At the r2SCAN+SOC level, ZrNb3C2P2 (P3m1) (on the lattice of TiNb3C2P2) shows a theoretical energy band gap of 0.00 eV.
According to HSE06, PbZn4Te2Se3 (Cm) has a volume per atom of 27.9 Å^3/atom.
At the r2SCAN-L level, VWP2 (P-3m1) shows an enthalpy of formation of -0.60 eV atom⁻¹.
At the SCAN level, Rh (R-3m) shows a volume per atom of 13.5 Å^3/atom. Experimentally, Rh (Fm-3m) has a volume of 13.75 Å³/atom (diffraction).
At the rVV10 level, Na2MoBr6 (R-3) shows an enthalpy of formation of -1.26 eV atom⁻¹.
At the rev-vdW-DF2 level, ordered In0.5Al0.5P0.5Sb0.5 (Pm) shows an enthalpy of formation of -0.20 eV atom⁻¹.
At the r2SCAN+SOC level, HfTiAl2 (P4/mmm) shows an enthalpy of formation of -0.42 eV atom⁻¹.
According to PET-OMAD-S (machine-learned potential), ZrOsIrAl (F-43m) has an enthalpy of formation of -0.69 eV atom⁻¹.
According to LDA (VWN), Hf3SSeTe4 (P3m1) has a DOS near EF (about ±0.2 eV) of 0.224 states/eV per atom.
At the HSE06 level, Mg2LaAs2 (P-3m1) shows an enthalpy of formation of -1.10 eV atom⁻¹.
According to PBEsol, KAlO3 (P4mm) has a lowest Γ-point phonon frequency excluding acoustic modes (imaginary reported as negative) of 118.8 cm-1.
At the PET-OMat-S+D3(BJ) (machine-learned potential) level, Cu2MnTiS2Se2 (Fmm2) (remark: not the ground state) shows a lowest Γ-point phonon frequency excluding acoustic modes (imaginary reported as negative) of 51.82 cm-1.